{"formula": "AgSbS", "sg": "Pmn2₁, #31", "case": "lattice fixed to that of CuSbS", "xc": "PBEsol+SOC", "DOS within ~0.2 eV of E_F [states/eV per atom]": 0.308}
{"formula": "Fe₂CuAl₃", "sg": "P4/mmm, #123", "case": "+1.5% [110] uniaxial strain", "xc": "PBEsol", "volume [Å³ per atom]": 12.0}
{"formula": "NbCu₃", "sg": "P6₃/mmc, #194", "xc": "PET-OMat-S (machine-learned potential)", "elastic modulus C11 [GPa]": 156.3, "elastic modulus C12 [GPa]": 167.2, "elastic modulus C13 [GPa]": 109.5, "elastic modulus C33 [GPa]": 253.3, "elastic modulus C44 [GPa]": 64.28}
{"formula": "Hg₇Se₃Te₄", "sg": "R3m, #160", "xc": "PBEsol", "remark": "without LO-TO splitting", "highest Γ-point phonon frequency [cm⁻¹]": 167}
{"formula": "Te₄AsP₃Cl₄", "sg": "P3m1, #156", "xc": "PET-MAD-S 1.6+D3(BJ) (machine-learned potential)", "remark": "doubtful: it relaxed to a cell whose proportions differ from the given one's by over 8%", "Γ-point frequency of the computational cell's topmost phonon branch [cm⁻¹]": 333.2, "mixing enthalpy with respect to P3m1 TeAsCl and P3m1 TePCl [meV per atom]": -9.450}
{"formula": "AuBO₂", "sg": "Cc, #9", "xc": "GW (G₀W₀@r2SCAN)", "calculated direct band gap [eV]": 2.809}
{"formula": "MgCd₂STe₂", "sg": "C2, #5", "xc": "PBEsol", "cell parameter a [angstrom]": 7.319, "unit cell dimension b [angstrom]": 4.430, "length of lattice vector c [angstrom]": 9.995, "calculated density [g/cm^3]": 5.497, "mean nearest-neighbor separation [angstrom]": 2.684, "β (conventional cell) [°]": 90.23}
{"formula": "tetragonal lead titanium oxide", "sg": "P4mm, #99", "xc": "HSE06+BSE", "RI at 589 nm (incl. excitons)": 2.651, "experimental value": "refractive index 2.75 (tetragonal, at 589 nm)"}
{"formula": "Al₄S₄TeSe", "sg": "Imm2, #44", "xc": "HISS", "calculated direct band gap [eV]": 4.031}
{"formula": "YZn₂Ga₂", "sg": "I4/mmm, #139", "xc": "r2SCAN", "cell parameter a [angstrom]": 4.096, "length of lattice vector c [angstrom]": 10.69, "calculated density [g/cm^3]": 6.650, "mean nearest-neighbor separation [angstrom]": 2.584, "shortest bond length from Ga to its first coordination sphere [angstrom]": 2.534, "first-shell Ga bond distance (max.) [angstrom]": 2.534}
{"formula": "β-TiCu₃", "case": "-1% [010] uniaxial strain", "xc": "PET-OMAD-S (machine-learned potential)", "remark": "without LO-TO splitting", "highest Γ-point phonon frequency [cm⁻¹]": 270}
{"formula": "cubic boron nitride", "xc": "PBEsol", "modulus of rigidity (Hill average) [GPa]": 388.5, "aggregate Young's modulus Y (VRH) [GPa]": 873.3, "elastic modulus C11 [GPa]": 792.8, "elastic modulus C12 [GPa]": 184.2, "elastic modulus C44 [GPa]": 457.4, "Hill-averaged Poisson ratio": 0.124, "experimental value": "shear modulus 410 GPa (zincblende, ceramic, resonance ultrasound spectroscopy with micromechanics correction), Young's modulus 850 GPa (cubic, polycrystal, bulk, 100 nm indent depth, nanoindentation), C11 820 GPa (cubic (c-BN)), C12 190 GPa (cubic, 298 K), C44 480 GPa, Poisson's ratio 0.12 (single crystal, dense-aggregate value from single-crystal elastic constants)"}